## InAlO3 in R3, no. 146
AM05 results
remark: doubtful
directional harmonic mean hole mass ⟨1/m_h*⟩⁻¹: 2.634 m0

## WMo3Te8 in Imm2, no. 44, uniaxially strained by -2.4% along [010]
DFT (LDA) results
directional harmonic mean hole mass ⟨1/m_h*⟩⁻¹: 1.203 m0

## ZnGeO2 in Cmc2_1, no. 36
TASK results
directional harmonic mean hole mass ⟨1/m_h*⟩⁻¹: 0.750 m0

## BaMgTi2O6 in R3m, no. 160
DFT (r2SCAN) results
directional harmonic mean hole mass ⟨1/m_h*⟩⁻¹: 1.438 m0

## 2H-WSe2 in P63/mmc, -2% biaxial strain in the (0001) plane
DFT (LDA) results
remark: doubtful
directional harmonic mean hole mass ⟨1/m_h*⟩⁻¹: 0.784 m0
measured: WSe2 (monolayer, P63/mmc): hole mass 0.45 m_e (monolayer, temperature dependence of Shubnikov-de Haas oscillation amplitude)

## InAlPAs in R3m, no. 160, -1% equibiaxial strain in (0001)
DFT-PBEsol results
directional harmonic mean hole mass ⟨1/m_h*⟩⁻¹: 0.157 m0
E_strain: 2.202 meV atom⁻¹
half-trace of the in-plane stress tensor (compression negative): -1.472 GPa

## calcite-type GaBO3, +2.4% equibiaxial strain in (0001)
DFT (r2SCAN) results
remark: doubtful
directional harmonic mean hole mass ⟨1/m_h*⟩⁻¹: 1.512 m0

## ScSbSe2Te in R3m, no. 160
MS2 results
directional harmonic mean hole mass ⟨1/m_h*⟩⁻¹: 0.689 m0